DFT results

| Compound | Space group | Case | experimental value | Method | Computed energy band gap [eV] |
|---|---|---|---|---|---|
| TiPt2Se6 | P-3m1, #164 | pressure: 4 GPa | - | HISS | 0.00 |
| Rh2CuAl3 | P3m1, #156 | - | - | HSE06 | 0.00 |
| W3TiN4 | Pm | - | - | HSE06 | 0.00 |
| K2TiH6 | P-62m, #189 | keeping the K2HfH6 lattice | - | LDA | 2.56 |
| Ge2BiSbSe5 | Cm, #8 | -1% uniaxial deformation along [100] | - | MGGAC | 0.39 |
| MgSiPSb | I212121, #24 | - | - | GW (G0W0 from r2SCAN) | 1.48 |
| CaIn2Zn2 | Fmmm, #69 | - | - | HSE06 | 0.00 |
| alpha-Ti | P63/mmc | +0.5% biaxial strain in the (10-10) plane | unstrained Ti (P63/mmc): band gap = 0 eV (a metal, no gap) | HSE03 | 0.00 |
| Ti6TaMoGe4 | C2/m, #12 | - | - | HSE12s+SOC | 0.00 |
| SiS2 | Pna21, #33 | biaxially strained by -0.75% in the (001) plane | - | HISS | 4.78 |
| Y2Pt3PdGa2 | P3m1, #156 | - | - | WC | 0.00 |
| CoAl2 | P4/mmm, #123 | - | - | HSE12 | 0.00 |
| Sr2SnSiO6 | P21, #4 | - | - | HSE06 | 4.38 |
| Cs2PtCl2Br2 | Pmm2 | -2% biaxial strain in the (001) plane | - | rev-vdW-DF2 | 1.56 |
| V2PdCu | P4/mmm, #123 | - | - | HSE06 | 0.00 |
| Ba4N2HI | R-3m, #166 | +2.25% uniaxial deformation along [0001] | - | WC | 1.15 |
| Hg2MgSe2Te | I-4m2 | - | - | revPBE0 | 1.26 |
| Ga4BAs5 | R3m, #160 | -0.5% uniaxial deformation along [11-20] | - | HSE06 | 0.63 |
| Nb3CN2 | Amm2, #38 | - | - | LAK | 0.00 |
| YInO3 | P63/mmc, #194 | keeping the LaInO3 lattice | unstrained YInO3 (P63cm): band gap = 3.8 eV (powder, diffuse reflectance edge) | B1WC | 3.01 |
| Ag2CuPS4 | I-4, #82 | - | - | HSE12 | 2.82 |
| Pd3PtGeSi3 | P4mm, #99 | - | - | r2SCAN+SOC | 0.00 |
| Nb2NiSi2 | Immm, #71 | - | - | MS-PBEl | 0.00 |
| BiSbTe5 | Cm, #8 | - | - | r2SCAN+D3(BJ) | 0.52 |
| CsRb3Cu2O4 | Amm2 | - | - | BEEF-vdW | 0.00 |
| Hf2TaNbC4 | I4/mmm, #139 | - | - | rMS-RPBEl | 0.00 |
| Sn2GeSSe5 | P3m1 | +3.6% shear strain between [11-20] and [1-100] | - | LDA | 0.00 |
| CaMg2CdO4 | Cmmm, #65 | biaxially strained by +3% in the (001) plane | - | HSE06 | 3.47 |
| KAl2NbO6 | R3, #146 | - | - | DD-RSH-CAM | 6.24 |
| CsCl-type RuAl | - | - | band gap = 0 eV (metallic, no gap) | TM | 0.00 |
| ZrS2 | P21/c, #14 | - | ZrS2 (phase not stated): band gap = 1.68 eV (single crystal, 298 K, indirect, E perpendicular to c, optical transmission) | B3PW91 | 1.90 |
| Mg2Si | Fm-3m, #225 | biaxially strained by +2% in the (001) plane | unstrained Mg2Si (cubic, Fm-3m): band gap = 0.77 eV | LDA | 0.00 |